Calculated properties

We ran r²SCAN+U on NaYFe2O6 (space group P21) and found that its calculated least direct gap is 0.59 eV.
We ran DFT-r2SCAN on BIBO (bismuth triborate) and found that its density is 4.93 g/cm³, its energy above competing phases is 6 meV/atom and its cohesive energy is 6.05 eV/atom. Experiment gives it a density of 4.9 g/cm³.
When ordered Rb0.2Li0.8Br (space group C2, No. 5) is calculated with DFT-r2SCAN, the formation energy is -1.75 eV/atom.
When zirconium monochloride (space group R-3m, No. 166) is calculated with r²SCAN+rVV10, the net magnetic moment is 0.00 μB/atom.
We ran r²SCAN+rVV10 on AgB3O5 (space group C2, No. 5) and found that its density is 4.17 g/cm³, its energy above competing phases is 122 meV/atom and its cohesive energy is 6.13 eV/atom.
We ran DFT-r2SCAN on Ag3F2 (space group C2/m, No. 12) and found that its density is 7.46 g/cm³ and its cohesive energy is 3.05 eV/atom.
When Mn2CoF6 (space group P2/m, No. 10) is calculated with r²SCAN+U, the formation energy is -2.72 eV/atom.
When NiHfGe (space group P63mc, No. 186) is calculated with DFT-r2SCAN, the shear modulus is 93 GPa and the Young's modulus is 233 GPa.
We ran DFT-r2SCAN on RhNbGe (space group F-43m, No. 216) and found that its net magnetic moment is 0.00 μB/atom.
We ran DFT-PBE on SiC (space group Aem2) and found that its formation energy is -0.04 eV/atom. As measured, SiC (3C, F-43m) has a formation enthalpy of -66.9 kJ/mol, or -0.347 eV/atom (300 K).
When SnCd3As2Te2 (space group Pmc21, No. 26) is calculated with DFT-PBEsol, the density is 5.66 g/cm³ and the states at Fermi level is 0.01 per eV per atom.
When Na3Tm5Ag2Te10 (space group C2/m) is calculated with HSEsol (remark: 4f levels left out), the calculated least direct gap is 1.82 eV.
When K2HgFe2O5 (space group P2/c) is calculated with r²SCAN+U, the largest atomic moment is 3.67 μB, the magnetisation is 0.00 T and the lead of parallel spins over the best other order is -243 meV per magnetic atom.
We ran r²SCAN+rVV10 on SnThOS2 (space group Cmcm, No. 63) and found that its formation energy is -2.22 eV/atom.
When PaNi2Al3 (space group P6/mmm) is calculated with DFT-r2SCAN, the net magnetic moment is 0.00 μB/atom.
When Ac2SeF4 (space group R-3m, No. 166) is calculated with r²SCANh, the volume is 18.4 Å³/atom.
When CrLa3N3 (space group P63/m, No. 176) is calculated with DFT-r2SCAN, the formation energy is -1.20 eV/atom.
We ran DFT-r2SCAN on Ni6B (space group Ccce, No. 68) and found that its net magnetic moment is 0.33 μB/atom.
When Al3CoZr2 (space group R-3m, No. 166) is calculated with DFT-PBE, the net magnetic moment is 0.00 μB/atom.
When HgCu2S2 (space group C2, No. 5) is calculated with DFT-r2SCAN, the formation energy is -0.20 eV/atom.
When AuCuI4 (space group P42/mcm, No. 132) is calculated with DFT-HSE06, the formation energy is -0.18 eV/atom.
We ran r²SCAN+U on calcium hexafluorotitanate (space group R-3, No. 148) and found that its density is 2.54 g/cm³ and its energy above competing phases is -54 meV/atom.
We ran DFT-HSE06 on CdNaKO2 (space group C2/c, No. 15) and found that its calculated least direct gap is 2.52 eV.
When lithium metaborate (space group R3, No. 146) is calculated with DFT-r2SCAN, the calculated band gap is 5.54 eV. When LiBO2 (P21/c) is measured, the optical gap is 7.56 eV (vacuum-UV transmission cutoff).